First-principles data

Formula, Symmetry, Case, Theory, Remark, Result, experiment
Cs5F4H, "I4/m, #87", "(110) surface plane, thickness t = 6.7 Å", DFT-HSE06, -, electron affinity 0.5 eV, -
BaLa2S4, "I-42d, #122", "Sb_S, 1 out of 16", SevenNet-0+D3(BJ) (machine-learned potential), -, substitution energy 3.6 eV, -
LuH3, P-3c1, -, BEEF-vdW, -, formation energy -0.5 eV/atom, -
Li3Ba2NbN4, C2/c, "neutral Nb vacancy, 60-atom cell", r²SCANh, doubtful: a label or description may not fit the structure that was computed, calculated widest gap near the Fermi level 1.459 eV; calculated gap between filled and empty levels 0.914 eV; net spin moment of the cell 5 μB; largest spin moment on one atom 1.008 μB, -
Nb4Ti4Zn, "I4/mmm, #139", "(100) surface plane, thickness t = 9.4 Å", BEEF-vdW, -, calculated band gap 0.0 eV, -
Be17Zr2, "R-3m, #166", "V_Be^× (10-fold site), supercell of 38 atoms, under beryllium-rich conditions", r²SCAN+SOC, -, formation energy 2.1 eV, -
Cr2Hf2N7Ti3, "R3m, #160", "C_N (site 2 of 7), 14.3% C substitution", AM05, -, density of states within about 0.4 eV of the Fermi level 0.533 states/eV per atom; spin polarisation near the Fermi level -0.47 %; net spin moment of the cell 2.27 μB; largest spin moment on one atom 2.272 μB, -
AgCuO6V2, "Immm, #71", -, DFT-r2SCAN, -, formation energy -1.8 eV/atom, -
zinc telluride, -, -, DD-RSH-CAM, -, calculated widest gap near the Fermi level 2.458 eV; calculated gap between filled and empty levels 2.458 eV, "band gap = 2.26 eV (cubic, 300 K)"
Cu3Sn, I4/mmm, "Au substituting for Cu (site 2 of 2), 1 in 24", DFT-r2SCAN, -, lattice constant a 3.904 Å; lattice constant c 7.482 Å; mean distance from the doped site to its 12 nearest neighbours 2.782 Å; change in volume per atom 1.632 %, -
Bi2Sc6Zn, "P-62m, #189", -, DFT-HSE06, doubtful: it includes the strain energy of another functional's geometry, formation energy -0.5 eV/atom, -
CdZn3Se2Te2, P3m1, "(11-20) surface, 4.2 Å film", DFT (LDA), -, electron affinity 3.3 eV, -
Ge3Si3Ti10, "P-62m, #189", "V_Ge^×, 32-atom host supercell", DFT-PBEsol, -, density of states within about 0.4 eV of the Fermi level 0.841 states/eV per atom, -
zinc molybdenum oxide, "P2/c, #13", "As_Zn, 1 out of 4", r²SCAN+D3(BJ), -, net spin moment of the cell 1 μB, -
Hf3TiS2Se6, C2, -, r²SCAN+D3(BJ), -, hole mass (harmonic mean over directions) 0.274 m_e, -
La3Ni2N3SbP, Cmcm, -, vdW-DF2, doubtful: it includes the strain energy of another functional's geometry, formation energy -0.9 eV/atom, -
CoSnTi, "P63/mmc, #194", -, MACE-MPA-0 (machine-learned potential), -, elastic constant C44 41.20 GPa; Poisson's ratio (Hill average) 0.396; longitudinal speed of sound in a polycrystal 4.948 km/s; transverse speed of sound in a polycrystal 2.057 km/s; elastic Debye temperature 276.5 K, -
AlAs2In4Sb3, "Cm, #8", -, PET-MAD-S 1.6+D3(BJ) (machine-learned potential), -, shear modulus (Hill average) 23.27 GPa; Young's modulus (Hill average) 60.54 GPa; highest zone-centre vibration of the computed cell 337.6 cm⁻¹; energy of mixing from In5As2Sb3 and Al5As2Sb3 in the Cm structure 4.043 meV/atom; Poisson's ratio (Hill average) 0.301; Vickers hardness (empirical estimate) 3.513 GPa, -
SSb2Se2, "R3m, #160", -, HSE03, -, calculated band gap 0.7 eV, "SSb2Se2 (alloy, Pnma): band gap = 1.25 eV (nanostructure, optical absorption)"
Fe4PdPt4, "I4/mmm, #139", -, PBEsol+DMFT, -, largest lasting moment of a d shell in the paramagnet 2.742 μB; largest instantaneous moment of a d shell 2.919 μB, -
Cu5Ni4, "I4/mmm, #139", "(101) surface plane, thickness t = 9.5 Å", MEAM (force field), -, surface energy 1.6 J/m2, -
F2MnS2Sr2, "P-4m2, #115", "Cr_Mn, 1 out of 4", DFT-PBEsol, -, substitution energy 0.8 eV, -
rhenium ditelluride, "Pa-3, #205", -, vdW-DF2, doubtful: it includes the strain energy of another functional's geometry, formation energy 0.6 eV/atom, -
BiIrSe, "P21/c, #14", "(001) surface plane, thickness t = 9.5 Å", BEEF-vdW, -, ionization potential 4.8 eV, -